With DFT-r2SCAN, we obtain for tetragonal TiCo3Al2 (P4/mmm) (remark: doubtful) a V/N of 12.0 Å^3/atom.
With rev-vdW-DF2, we obtain for rhombohedral Ba2CuZn (R3m) (at a pressure of 1.5 GPa) a V/N of 33.2 Å^3/atom.
Calculations on trigonal SnGeSi4 (P3m1) (at a pressure of 2 GPa) with DFT-PBEsol yield a V/N of 22.1 Å^3/atom.
With DFT (LDA), we obtain for rhombohedral BaRhAu2 (R-3m) a V/N of 24.0 Å^3/atom.
Calculations on tetragonal SrAu2As2 (I4/mmm) with BLYP yield a V/N of 24.8 Å^3/atom.
Calculations on KAlSbH (R3m) (+1% biaxial strain in the (0001) plane) with DFT-PBEsol yield a V/N of 26.0 Å^3/atom.
With DFT-r2SCAN, we obtain for MgHg4SeTe4 (Imm2) a V/N of 33.7 Å^3/atom.
With DFT-PBEsol, we obtain for monoclinic Y2Ag2TeSSe2 (Cm) a V/N of 24.0 Å^3/atom.
With DFT-PBEsol, we obtain for orthorhombic Pb2SnSe3 (Imm2) a V/N of 27.7 Å^3/atom.
Calculations on tetragonal ordered AlAs0.8Sb0.2 (I-4m2) (under uniaxial strain of -1% in the [001] direction) with GFN1-xTB (tight binding) yield a V/N of 22.3 Å^3/atom.
Calculations on tetragonal CuAuSn (P4/nmm) with PET-OMat-S (machine-learned potential) yield a V/N of 19.9 Å^3/atom.
With SCAN, we obtain for tetragonal RbMgAgTe2 (I-4m2) (under uniaxial strain of +1% in the [001] direction) a V/N of 31.9 Å^3/atom.
Calculations on orthorhombic BiMoN3 (Cmcm) (-1% equibiaxial strain in (001)) with PET-OMat-S (machine-learned potential) yield a V/N of 14.5 Å^3/atom.
With r²SCAN+rVV10, we obtain for monoclinic SnGeSeTe (P21/m) (under uniaxial strain of -1% in the [010] direction) a V/N of 28.1 Å^3/atom.
Calculations on TiAu4 (I4/m) with PET-OMAD-S (machine-learned potential) yield a V/N of 16.5 Å^3/atom.
Calculations on orthorhombic Cs3TaO2S2 (Imm2) (at a pressure of 2 GPa) with r²SCAN+D3(BJ) yield a V/N of 30.0 Å^3/atom.
Calculations on Ti5Ru (Cmmm) with DFT-PBEsol yield a V/N of 15.8 Å^3/atom.
With MACE-MPA-0 (machine-learned potential), we obtain for monoclinic GaAl2B2N5 (Cm) a V/N of 8.7 Å^3/atom.
Calculations on tetragonal ZrZnAl2 (P4/mmm) with DFT-HSE06 yield a V/N of 16.8 Å^3/atom.
With DFT-PBEsol, we obtain for monoclinic Ba2CN2BrI (Cm) (at a pressure of 3 GPa) a V/N of 25.2 Å^3/atom.
Calculations on hexagonal ordered Si0.5Ge0.5 (P63mc) (+1% equibiaxial strain in (10-10)) with revTPSS yield a V/N of 21.8 Å^3/atom.
In experiments on unstrained GaSe (P63/mmc), the volume is 24.24 Å³/atom (diffraction). With SevenNet-l3i5+D3(BJ) (machine-learned potential), we obtain for γ-GaSe (R3m) (under uniaxial strain of -1% in the [1-100] direction) a V/N of 24.4 Å^3/atom.
With DFT-PBEsol, we obtain for monoclinic Zr2P2O (C2/m) (-3% equibiaxial strain in (100)) a V/N of 17.3 Å^3/atom.
Calculations on rhombohedral Pb4SnSTe4 (R-3m) (+1% equibiaxial strain in (10-10)) with PET-OMAD-S (machine-learned potential) yield a V/N of 31.5 Å^3/atom.
With DFT-PBEsol, we obtain for Ge3C (R-3m) (+2.4% biaxial strain in the (0001) plane) a V/N of 17.9 Å^3/atom.
With DFT-r2SCAN, we obtain for trigonal CsKHgF6 (P3m1) (remark: doubtful: two programs disagree under PBEsol) a V/N of 17.7 Å^3/atom.
With PET-MAD-S 1.6 (machine-learned potential), we obtain for monoclinic Ca2HfZrSbP3 (Pm) (+1% equibiaxial strain in (001)) a V/N of 23.0 Å^3/atom.
In experiments on KO (Cmce), the volume is 19.10 Å³/atom (diffraction). With MS2, we obtain for tetragonal KO (P42/mnm) a V/N of 20.9 Å^3/atom.
With DFT-PBEsol, we obtain for Cu4SiGeS4Te2 (Cm) a V/N of 20.0 Å^3/atom.
Calculations on MgPbHgSnTe4 (P2/m) with DFT-PBEsol yield a V/N of 29.4 Å^3/atom.
Calculations on tetragonal LiBaTlSb2 (I-4m2) with DFT-r2SCAN yield a V/N of 31.1 Å^3/atom.
Calculations on YLuNb2O8 (I-4) with DFT-r2SCAN yield a V/N of 12.1 Å^3/atom.